DFT results

crystal	space group	case	theory	result	measured
monoclinic Cd4SSe3	Pm, no. 6	neutral point defect Se_Cd (site 5 of 8), 32-atom cell, from the pure elements	r2SCAN+D3(BJ)	energy of formation 3.4 eV	-
SrZnOTe	Cmc21	(100) surface, 10.6 Å film	hybrid DFT (HSE06)	ionization energy 5.3 eV	-
trigonal LiYMo3O8	P3m1, no. 156	neutral point defect v_O (next to 1 Li), 26-atom cell	DFT (PBEsol)	electronic DOS in a window of about ±0.4 eV centered on the Fermi energy 0.076 states/eV per atom	-
tetragonal bismuth oxide bromide	P4/nmm, no. 129	neutral point defect v_O, 24-atom cell	r2SCAN+D3(BJ)	calculated widest gap in the density of states around EF 1.921 eV; calculated energy of the lowest unoccupied state relative to the highest occupied state 1.921 eV	undoped BiOBr (P4/nmm): band gap 2.83 eV (powder, diffuse reflectance)